rVV10 gives AsS5F in P1 an average volume per atom of 23 Å³ per atom.
PET-OMAD-S+D3(BJ) (machine-learned potential) gives ordered HgCl₁.₅I₀.₅ in Pmm2, no. 25 an average volume per atom of 27 Å³ per atom.
r²SCAN+D3(BJ) gives Mg₂ZrO₄ in Pbam, no. 55 an average volume per atom of 11 Å³ per atom.
GFN1-xTB (tight binding) predicts that InGaAl₂P₄ in P4̄2m, no. 111 (+2.4% uniaxial strain along [001]) has an average volume per atom of 23 Å³ per atom.
DFT-PBEsol gives Cd₃ZnSe₃Te in Pm, no. 6 an average volume per atom of 28 Å³ per atom.
DFT-PBEsol gives MgScNS in P4/mmm an average volume per atom of 14 Å³ per atom.
DFT (LDA) predicts that Cd₄Se₂STe in Cmmm, no. 65 has an average volume per atom of 22 Å³ per atom.
GFN1-xTB (tight binding) gives TaSi₄GeC₄ in Cm, no. 8 an average volume per atom of 13 Å³ per atom.
PET-OMAD-S (machine-learned potential) predicts that MgRuPdIn in F4̄3m, no. 216 (-2.4% biaxial strain in the (111) plane) has an average volume per atom of 15 Å³ per atom.
DFT-PBEsol gives ZrTaN in P4/nmm, no. 129 an average volume per atom of 14 Å³ per atom.
When V3Sb (Pm-3n) is measured, the volume is 14.71 Å³/atom (diffraction). r²SCAN+SOC gives A15 V3Sb in Pm-3n an average volume per atom of 15 Å³ per atom.
DFT-PBEsol gives Zn5S4Te in P3m1 an average volume per atom of 21 Å³ per atom.
DFT-HSE06 gives SrTeF₆ in C2/m, no. 12 an average volume per atom of 23 Å³ per atom.
As measured, unstrained WS2 (R3m) has a volume of 17.74 Å³/atom (diffraction). SCAN+rVV10 gives rhombohedral tungsten disulfide (+1.2% uniaxial strain along [1-100]) an average volume per atom of 18 Å³ per atom.
HISS predicts that NbRh5 in Cmmm has an average volume per atom of 14 Å³ per atom.
DFT-PBEsol predicts that K₄Au₄Se₃S in Pm, no. 6 has an average volume per atom of 32 Å³ per atom.
SevenNet-l3i5 (machine-learned potential) gives PdPbF₆ in R3̄m, no. 166 an average volume per atom of 14 Å³ per atom.
r²SCAN+rVV10 gives HfRuGa₅ in P4/mmm, no. 123 an average volume per atom of 17 Å³ per atom.
PBEsol+D3(BJ) gives In2AlN3 in P3m1 (at 10 GPa) an average volume per atom of 13 Å³ per atom.
optB88-vdW gives LaTiAs₂ in R3̄m, no. 166 an average volume per atom of 23 Å³ per atom.
DFT-PBEsol predicts that B₃As₂Sb in I4̄m2, no. 119 (at 2.5 GPa) has an average volume per atom of 15 Å³ per atom.
SevenNet-l3i5 (machine-learned potential) gives AgBaOH in P4/nmm (remark: doubtful: it relaxed to a cell whose proportions differ from the given one's by over 8%) an average volume per atom of 17 Å³ per atom.
DFT-r2SCAN predicts that BaCa2I5Br in Cm has an average volume per atom of 44 Å³ per atom.
DFT (LDA) predicts that Hg₃MgSSe₃ in Pm, no. 6 has an average volume per atom of 27 Å³ per atom.